First-principles data

tetragonal Ba₂ZrSnS₆ (space group P4/mmm); GGA-PBE; density of states within about 0.2 eV of the Fermi energy: 0.236 states/eV per atom
rhombohedral ordered Hg₀.₅Zn₀.₅Se (space group R3m), (112̄0) in-plane biaxial strain of +2.4%; GGA-PBE; unit-cell edge length a: 4.284 angstrom; c: 21.40 angstrom; mass density: 6.351 g/cm3; avg. NN distance rNN: 2.563 angstrom; minimum first-shell distance around Hg: 2.696 angstrom; first-shell Hg bond distance (max.): 2.716 angstrom
rhombohedral Sr₃LaSi₈ (space group R32); r²SCAN; density of states within about 0.4 eV of the Fermi energy: 0.329 states/eV per atom
ZrN (space group Fm-3m), on the lattice of TiN; GGA-PBEsol; density of states within about 0.2 eV of the Fermi energy: 0.255 states/eV per atom; Fermi velocity averaged over the Fermi surface: 12.35 10⁵ m/s; arithmetic mean of the Voigt and Reuss shear moduli: 257.5 GPa; Young's modulus (Voigt–Reuss–Hill average): 685.1 GPa; C11: 1521 GPa; C12: 249.6 GPa; vs experiment: unstrained ZrN (NaCl type, Fm-3m): shear modulus 159 GPa; unstrained ZrN (fcc, Fm-3m): Young's modulus 510 GPa
L12 Pt3Pb (space group Pm-3m); GGA-PBEsol; mass density: 19.54 g/cm3; avg. NN distance rNN: 2.877 angstrom; unit-cell edge length a: 4.068 angstrom; mean distance between the lead site and the 12 closest atoms: 2.877 angstrom; vs experiment: a = 4.05 Å (AuCu3 I type (L1_2))
tetragonal ordered PbS₀.₅Se₀.₅ (space group P4mm); GW (G₀W₀@PBE); theoretical energy band gap: 0.51 eV; vs experiment: PbS0.5Se0.5 (alloy, Fm-3m): band gap 0.33 eV (300 K)
fluorite-type CoSi₂, (001) in-plane biaxial strain of +1%; RPBE; density of states within about 0.2 eV of the Fermi energy: 0.369 states/eV per atom; Fermi velocity averaged over the Fermi surface: 7.050 10⁵ m/s; E(ε) − E(0): 1.600 meV/atom; avg. in-plane stress (+ = tension): 1.973 GPa
monoclinic AsAl₂BN₄ (space group Pm); LAK; average electron effective mass: 0.91 m_0
cubic perovskite BaMoO₃ (space group Pm3̄m), (110) in-plane biaxial strain of +2%; MACE-MPA-0 (machine-learned potential); lowest zone-center optical phonon frequency (negative if imaginary): 86.80 cm^-1
cubic K₂CuSbCl₆ (space group Fm3̄m); rSCAN (remark: doubtful: it includes the strain energy of another functional's geometry); formation energy: -1.39 eV atom⁻¹
hexagonal MnMoCN (space group P6̄m2), +3.38% shear deformation between [0001] and [11̄00]; GGA-PBEsol; density of states within about 0.2 eV of the Fermi energy: 0.732 states/eV per atom; spin polarisation in the vicinity of the Fermi level: 32.75 %; maximum local spin moment: 1.780 μB; E(ε) − E(0): 6.201 meV/atom; shearing stress (τ): 6.402 GPa
tetragonal SnCdS₂ (space group P4mm), lattice parameters set to SnMgS₂ values; rev-vdW-DF2; avg. NN distance rNN: 2.620 angstrom; mean distance between the cadmium site and the 4 closest atoms: 2.565 angstrom
SnSi13 (space group R3); GFN1-xTB (tight binding); average electron effective mass: 0.40 m_0
tetragonal Hf₂N (space group P4₂/mnm), (110) in-plane biaxial strain of +2.4%; GGA-PBEsol; unit-cell edge length a: 5.318 angstrom; c: 3.298 angstrom; mass density: 13.22 g/cm3; avg. NN distance rNN: 2.217 angstrom; minimum first-shell distance around N: 2.186 angstrom; first-shell N bond distance (max.): 2.279 angstrom
cubic ordered Ta₀.₅Nb₀.₅Co₂ (space group F4̄3m); GGA-PBEsol; average volume per atom: 12.2 Å3/atom
MoO₃, nanosheet, +0.75% equibiaxial in-plane strain; GLLB-SC; theoretical minimum direct band gap: 4.227 eV
monoclinic Mn₃Co₂Pt₅ (space group P2/m), +1.12% shear deformation between [001] and [010]; GGA-PBE; avg. NN distance rNN: 2.664 angstrom; minimum first-shell distance around Pt: 2.666 angstrom; first-shell Pt bond distance (max.): 2.904 angstrom
trigonal Ba₂SrHf₃O₉ (space group P3̄m1); SevenNet-l3i5 (machine-learned potential); average volume per atom: 14.6 Å3/atom
rhombohedral HfTaO₄ (space group R3̄m); LDA (VWN); density of states within about 0.2 eV of the Fermi energy: 0.861 states/eV per atom
orthorhombic NbMoO₅ (space group Amm2), (010) in-plane biaxial strain of +1%; PET-OMat-S (machine-learned potential); average volume per atom: 14.3 Å3/atom
NiAs-type CrSb (space group P63/mmc), at 15 GPa; GGA-PBE; magnetic moment per atom: 1.30 μ_B/atom
monoclinic BiMnS₃ (space group C2/m); HSE; theoretical energy band gap: 0.54 eV
TaNbSe3 (space group P21/m), +3% uniaxial strain along [010]; GGA-PBE; unit-cell edge length a: 6.613 angstrom; unit-cell parameter b: 3.536 angstrom; c: 9.189 angstrom; mass density: 8.146 g/cm3; avg. NN distance rNN: 2.589 angstrom; minimum first-shell distance around Ta: 2.530 angstrom
InGaO₃ II, (0001) in-plane biaxial strain of +1%; GGA-PBEsol; hole eff. mass (directional harmonic avg.): 1.516 m_0; E(ε) − E(0): 1.924 meV/atom; avg. in-plane stress (+ = tension): 2.834 GPa
CoSnSb2 (space group R3m); DFT-LDA; density of states within about 0.2 eV of the Fermi energy: 0.819 states/eV per atom; Fermi velocity averaged over the Fermi surface: 4.247 10⁵ m/s
orthorhombic HfVO₄ (space group Cmmm); PET-OMat-S (machine-learned potential); average volume per atom: 11.5 Å3/atom
tetragonal CaLa₄CdSe₈ (space group I4̄); PET-OMat-S (machine-learned potential); average volume per atom: 26.7 Å3/atom
rhombohedral Sb, uniaxial strain ε = +1% along [112̄0]; PET-OMAD-S (machine-learned potential) (remark: without LO-TO splitting); maximum zone-center phonon frequency (no LO-TO splitting): 134 cm^-1; vs experiment: unstrained Sb (R-3m): highest zone-centre phonon 155.8 cm⁻¹ (single crystal, 7 K, femtosecond pump-probe reflectivity)
orthorhombic PtNi₅ (space group Cmmm), uniaxial strain ε = +2% along [001]; MEAM (force field); average volume per atom: 11.7 Å3/atom
GeSi3 (space group P2/m), -2.4% biaxial strain in the (100) plane; WC (remark: doubtful: the gap is so narrow that the bands may be crossed or inverted); theoretical minimum direct band gap: 0.184 eV
tetragonal SrNbO₂Se (space group P4/mmm), lattice parameters set to SrNbO₂S values; DFT-LDA; avg. NN distance rNN: 2.256 angstrom; mean distance between the selenium site and the 2 closest atoms: 2.430 angstrom
orthorhombic Pb₂RuTaO₆ (space group Pmm2); MACE-MPA-0 (machine-learned potential); average volume per atom: 13.6 Å3/atom